DFT (PBEsol) gives TiPtAl in P63/mmc a volume per atom of 15.0 Å³ per atom.
DFT (PBEsol) gives ScPdCuSn in F-43m a c44 of 67.46 GPa and a Poisson's ratio from the Hill-averaged bulk and shear moduli of 0.383.
HSE06 hybrid DFT gives Ni1 Ru1 W2 in Pmm2, no. 25 (+2% strain applied along the [001] axis) a volume per atom of 14.0 Å³ per atom.
DFT (PBEsol) predicts that YSc4 in I4/mmm (remark: without LO-TO splitting) has a highest Γ-point phonon frequency of 199 cm⁻¹.
DFT (PBEsol) predicts that Pd3HgO6 in Cmmm (remark: without LO-TO splitting) has a highest Γ-point phonon frequency of 655 cm⁻¹.
r2SCAN+D3(BJ) gives Br4 Ca1 I2 Th1 in C2, no. 5 a largest normal-mode wavenumber at the simulation cell's Brillouin-zone center of 208.8 cm⁻¹ and a mixing energy relative to CaThI6 and CaThBr6 in the C2/m structure of -1.576 meV atom⁻¹.
DFT (PBEsol) predicts that Al2 Pt1 Rh1 in P4/mmm, no. 123 has a transverse sound velocity v_t of the polycrystalline aggregate of 2.868 km s⁻¹ and a Debye characteristic temperature from elastic data of 399.4 K.
WC predicts that Bi1 I6 K1 Sr1 in P312, no. 149 has a c33 of 9.52 GPa, a c44 of 2.88 GPa, a Poisson's ratio from the Hill-averaged bulk and shear moduli of 0.363, a polycrystalline longitudinal elastic wave velocity v_l of 1.745 km s⁻¹, a transverse sound velocity v_t of the polycrystalline aggregate of 0.809 km s⁻¹ and a Debye characteristic temperature from elastic data of 74.98 K.
LC-ωPBE gives Si2C3 in C2/m a calculated band gap E_g of 7.25 eV.
PET-MAD-S 1.6 (machine-learned potential) gives NaTaN2 in I-42d a ΔH_f of -1.11 eV/atom.
PBE0 gives Ca3 Mg1 Se4 in Pm-3m, no. 221 (remark: doubtful: it includes the strain energy of another functional's geometry) a mixing energy relative to MgSe and CaSe in the Fm-3m structure of 47.57 meV atom⁻¹.
HSE06 hybrid DFT gives La2TaNbSe8 in C2 a calculated minimum direct band gap of 0.834 eV and a hole conductivity effective mass (directional harmonic mean) of 0.306 mₑ.
MACE-MPA-0 (machine-learned potential) predicts that Mg1 Ni1 Pt2 in Cmmm, no. 65 has a K_0 of 160 GPa.
DFT (PBEsol) predicts that Co2 Ta3 W1 in Fmm2, no. 42 (+0.75% isotropic strain within the (001) plane) has a volume per atom of 14.8 Å³ per atom.
PET-OMat-S (machine-learned potential) gives Ba1 Pb1 Se2 in R-3m, no. 166 (remark: without LO-TO splitting) a highest Γ-point phonon frequency of 137 cm⁻¹.
HSE06 hybrid DFT gives Nb1 O4 Y1 in I41/amd, no. 141 a volume per atom of 14.5 Å³ per atom. When Nb1 O4 Y1 (C2/c) is measured, the volume is 12.22 Å³/atom (diffraction).
CAM-B3LYP gives O11 Sb2 Ti4 in C2/m, no. 12 a calculated band gap E_g of 6.16 eV.
PET-OMAD-S (machine-learned potential) predicts that Al2 Au2 S1 Se3 in C2, no. 5 has a Hill-averaged shear modulus G_H of 17.13 GPa, a VRH Young's modulus of 44.78 GPa, a Poisson's ratio from the Hill-averaged bulk and shear moduli of 0.307, a polycrystalline longitudinal elastic wave velocity v_l of 3.039 km s⁻¹, a transverse sound velocity v_t of the polycrystalline aggregate of 1.603 km s⁻¹ and a Debye characteristic temperature from elastic data of 189.5 K.
HISS predicts that C3 N1 Ti4 in Pm-3m, no. 221 (remark: without LO-TO splitting) has a highest Γ-point phonon frequency of 647 cm⁻¹.
PBEsol+D3(BJ) gives BiTe2 in P-1 (remark: doubtful: it includes the strain energy of another functional's geometry) a ΔH_f of -0.05 eV/atom.
DFT (PBEsol) gives Ba2 Co1 O3 in Immm, no. 71 (remark: doubtful) a largest on-site spin moment of 1.349 μB.
HSE06 hybrid DFT predicts that H1 P1 Sr1 in R3m, no. 160 has a calculated minimum direct band gap of 2.557 eV.
HSE06+BSE predicts that Ga2 Ge1 Mg1 O6 in R3, no. 146 (with the lattice vectors of MgGa2SnO6) has a n(589 nm) with excitonic effects of 2.076.
r2SCAN+D3(BJ) gives orthorhombic CuGeO3 in Pmma, no. 51 (-1.5% strain applied along the [010] axis) (remark: not the ground state) a largest on-site spin moment of 0.712 μB, a strain energy per atom of 2.691 meV atom⁻¹ and a uniaxial stress σ (positive in tension) of -4.892 GPa.
DFT (PBEsol) predicts that Al2 As3 B2 P1 in Pm, no. 6 has a polycrystalline longitudinal elastic wave velocity v_l of 6.579 km s⁻¹, a transverse sound velocity v_t of the polycrystalline aggregate of 3.822 km s⁻¹ and a Debye characteristic temperature from elastic data of 490.0 K.
rSCAN predicts that As2 C2 Ti3 Zr1 in P3m1, no. 156 has an average DOS within approximately ±0.2 eV of the Fermi level of 0.639 states/eV per atom.
SevenNet-0 (machine-learned potential) predicts that Al4 Sc1 W2 in I4/mmm, no. 139 has a volume per atom of 17.0 Å³ per atom.
DFT-LDA gives CTe2 in Pa-3 (remark: without LO-TO splitting) a highest Γ-point phonon frequency of 1092 cm⁻¹.
PBEsol+DMFT gives Fe1 Pd1 Pt1 Ta1 in I-4m2, no. 119 (-2% isotropic strain within the (001) plane) a maximum long-time d-shell magnetic moment in the paramagnetic phase of 1.935 μB, a largest unscreened (instantaneous) d-shell local moment of 2.360 μB and a mass enhancement m*/m of 3.696.
r2SCAN meta-GGA gives Al3 Ga2 In1 Sb6 in P3m1, no. 156 a calculated minimum direct band gap of 0.400 eV.
r2SCAN+D3(BJ) gives Li3Sb in Fm-3m (+1.2% shear strain between [110] and [001]) a calculated band gap E_g of 1.07 eV. Experiment gives unstrained Li3Sb (β, Fm-3m) a band gap of 1.25 eV.
r2SCAN+D3(BJ)-ATM gives Ba1 Lu2 S4 in Fd-3m, no. 227 a hole conductivity effective mass (directional harmonic mean) of 0.890 mₑ.